First-principles data

compound & space group & system & experimental value & functional & remark & result \\
\hline
Mg2SiO4 & P-3m1, no. 164 & Bi_Mg (site 2 of 2), 1 out of 12 & undoped Mg2SiO4 (forsterite, Pnma): band gap 8.7 eV (300 K, normal-incidence specular reflectance) & r2SCAN+rVV10 & - & computed widest gap near the Fermi level 3.143 eV; computed gap between filled and empty levels 1.120 eV \\
Bi2Te3 & - & Cl_Te (site 2 of 3) in a sheet, 1 out of 18 & - & HSE & - & computed widest gap near the Fermi level 1.415 eV; computed gap between filled and empty levels 0.000 eV \\
ordered Mg0.375Cd0.375Zn0.25O & Amm2, no. 38 & neutral Zn_Mg (site 3 of 3), 32-atom supercell & - & HSE & - & computed widest gap near the Fermi level 1.887 eV; computed gap between filled and empty levels 1.887 eV \\
ordered W0.25Mo0.75Se0.75Te1.25 & P1, no. 1 & - & - & N12-SX & - & computed widest gap near the Fermi level 1.159 eV; computed gap between filled and empty levels 1.159 eV \\
layered LiRhO2 & R-3m & Cd substituting for Li, 1 in 13 & - & HSE & doubtful: a hybrid seldom loses a moment, so this one has probably kept a false state from its start & computed widest gap near the Fermi level 2.888 eV; computed gap between filled and empty levels 0.000 eV; net spin moment of the cell 0.000 μB; largest spin moment on one atom 0.000 μB \\
CsClF2 & C2/m & Se substituting for Cl, 1 in 8 & - & LC-ωPBE & doubtful & computed widest gap near the Fermi level 7.739 eV \\
Cs4Cu2SbBi & Amm2, no. 38 & - & - & r²SCAN & - & computed widest gap near the Fermi level 1.316 eV; computed gap between filled and empty levels 1.316 eV \\
In4GaAl2As7 & Cm, no. 8 & Ge_As (site 3 of 7), 1 out of 21 & - & HSE & - & computed widest gap near the Fermi level 1.011 eV; computed gap between filled and empty levels 0.000 eV \\
Cd4SSe3 & Pm & neutral Se-on-Cd antisite (site 5 of 8), 32-atom cell & - & DFT-LDA & - & computed widest gap near the Fermi level 0.220 eV; computed gap between filled and empty levels 0.220 eV \\
ordered CuGaSe0.5Te1.5 & C2, no. 5 & Zn_Ga, 1 out of 8 & - & HSE & - & computed widest gap near the Fermi level 1.274 eV; computed gap between filled and empty levels 0.000 eV \\
B4P3As & P3m1, no. 156 & - & - & HSE & - & computed widest gap near the Fermi level 1.628 eV; computed gap between filled and empty levels 1.628 eV \\
ordered Hf0.5Zr0.5SnS4 & I-4m2, no. 119 & - & - & DD-r2SCANH & - & computed widest gap near the Fermi level 1.975 eV; computed gap between filled and empty levels 1.975 eV \\
Ga9NAs8 & P31m, no. 157 & neutral V_As (site 3 of 3), 36-atom supercell & - & HSE & - & computed widest gap near the Fermi level 0.264 eV; computed gap between filled and empty levels 0.000 eV \\
MgCdSTe & Pmm2 & neutral S vacancy, 32-atom cell & - & optB88-vdW & - & computed widest gap near the Fermi level 1.392 eV; computed gap between filled and empty levels 1.392 eV \\
Sr2SnO4 & P42/ncm & Ag substituting for Sr, 1 in 8 & undoped Sr2SnO4 (Cmce): optical gap 4.6 eV (roughly, at an unstated temperature, by optical absorption) & r²SCAN & - & computed widest gap near the Fermi level 2.187 eV; computed gap between filled and empty levels 0.000 eV \\
SrCaNI & P63mc, no. 186 & - & - & optB86b-vdW & - & computed widest gap near the Fermi level 2.167 eV; computed gap between filled and empty levels 2.167 eV \\